DFT results

MnPtP (F-43m)
functional: DFT (PBEsol)
stiffness matrix element C12: 153.8 GPa
stiffness matrix element C44: 16.79 GPa
largest single-site spin moment (m_max): 3.671 μB
νH: 0.479

cesium auride (Pm-3m, No. 221), [111] axis strained uniaxially by -2.25%
functional: DFT-LDA
harmonic mean of the directional hole effective masses: 0.091 m_e
strain energy per atom: 2.137 meV/atom
uniaxial stress (+ tensile, − compressive): -0.937 GPa

strontium fluoride (Pnma, No. 62), applied [001]–[010] shear of +1.2%
functional: PBE0@PBE
calculated Eg (direct): 9.891 eV

CsPbI3 (Pm-3m)
functional: DFT (PBE)
cell volume per atom: 52.8 Å³ per atom
experiment: CsPbI3 (Pnma): volume = 44.51 Å³/atom (295 K, diffraction)